DFT (PBEsol) run on vacancy-ordered double perovskite Rb2WCl6 finished: cell parameter a = 9.853 Å, crystallographic density Dx = 3.940 g/cm^3, ⟨dNN⟩ = 2.610 Å; vs measured: a = 9.957 Å (293 K, diffraction)
r²SCAN0 run on ordered MgS0.5Te0.5 (P3m1) finished: theoretical minimum direct band gap = 3.400 eV
DFT-LDA run on ordered InP0.5As0.5 (P-4m2), +2% strain applied along the [001] axis (remark: without LO-TO splitting) finished: ω_max(Γ) = 303 1/cm
DFT (PBE) run on ordered Sr0.5Ca0.5F2 (P4/mmm) finished: E_form = -3.92 eV per atom
r2SCAN meta-GGA run on NaCr11O17 (R3m) finished: net magnetic moment μ = 1.14 Bohr magnetons per atom
PET-OMAD-S (machine-learned potential) run on K2Zn3P2I2 (Ima2) (remark: doubtful) finished: E_form = -0.62 eV per atom
MACE-MPA-0 (machine-learned potential) run on Cu2InScO4 (P2/m) finished: lowest zone-centre optic mode frequency (negative when imaginary) = 69.02 1/cm
DFT (PBEsol) run on silica (I4_1/amd), ε_biax = +1.5% in the (100) plane finished: lowest zone-centre optic mode frequency (negative when imaginary) = 323.9 1/cm, average ε∞ = 3.279; vs measured: unstrained SiO2 (phase not stated): electronic permittivity = 2.3 (from n squared)